γ-InSe (under biaxial strain of -0.5% in the (0001) plane) was studied in PBE0@PBE, where its computed band gap equals 1.24 eV. Experimentally, unstrained InSe (γ, R3m) has a band gap of 1.25 eV (single crystal, 298 K, PL peak energy, exfoliated multilayer flake about 20 nm thick, photoluminescence).
Within LDA, RuIr₂NbO₈ [Cmmm, no. 65] is found to have a computed band gap of 0.00 eV.
MgOsP2 [R3m] was studied in PBE, where its computed band gap equals 0.00 eV.
ZrGeO₄ [I4₁/a, no. 88] was studied in HSE06@PBE, where its computed band gap equals 5.70 eV.
Pb4SSeTe2 [Pmm2] was studied in PBE, where its computed band gap equals 0.48 eV.
Within HSEsol, CsCl-type TiZn is found to have a computed band gap of 0.00 eV.
Within GLLB-SC, InPS₄ [I4̄, no. 82] is found to have a computed band gap of 4.13 eV. Experimentally, it has a band gap of 3.44 eV.
Within HSE06@PBE, HfSi₃O₈ [P2, no. 3] (under biaxial strain of -1.5% in the (001) plane) is found to have a computed band gap of 6.65 eV.